DFT results

r²SCAN+D4 predicts that N2IO6Br [C2] has an enthalpy of formation of -0.16 eV per atom.
Experimentally, RuSe2 (Pa-3) has a volume of 17.41 Å³/atom (diffraction). GGA-PBE gives cubic ruthenium diselenide a cell volume per atom of 18.0 Å^3/atom.
r²SCAN predicts that MnNi3Li4O8 [R-3m, #166] (remark: the magnetic order is undecided) has a maximum magnetic moment on an individual atom of 2.50 μ_B, a magnetisation μ0M of 0.09 T, an absolute value of the spin polarization at EF of 79 % and an energetic preference for ferromagnetism over the lowest-lying alternative ordering of 0.0 meV per magnetic atom.
r²SCAN predicts that Mg3Na2Cl8 [R-3m, #166] has an enthalpy of formation of -2.15 eV per atom.
optB86b-vdW gives BiPbBaSb [Pmmm, #47] an enthalpy of formation of -0.51 eV per atom.
PBE force theorem predicts that VNbCs2Br6 [P-3m1, #164] (transition: Néel) has a paramagnetic Curie temperature θp (force theorem) of -382 K.
GGA-PBE gives MnRb3O4 [I-42m, #121] a cell volume per atom of 21.7 Å^3/atom.
r²SCAN gives U2CrSrN5 [Immm, #71] a cell volume per atom of 13.4 Å^3/atom.
When Ga2Ca5As6 (Pbam) is measured, the volume is 23.90 Å³/atom (diffraction). r²SCAN+rVV10 gives Ga2Ca5As6 [Pbam, #55] a cell volume per atom of 23.6 Å^3/atom.
r²SCAN gives Gd4AuO4N [P-3m1] an enthalpy of formation of -2.80 eV per atom.
GGA-PBE gives InPt2Hf2 [P4/mbm, #127] a total magnetic moment per atom of 0.00 μB/atom.
r²SCAN+U gives Rb2VNF5 [I4/mmm] a mass density of 3.15 g cm⁻³ and a decomposition energy (negative if stable) of 168 meV atom⁻¹.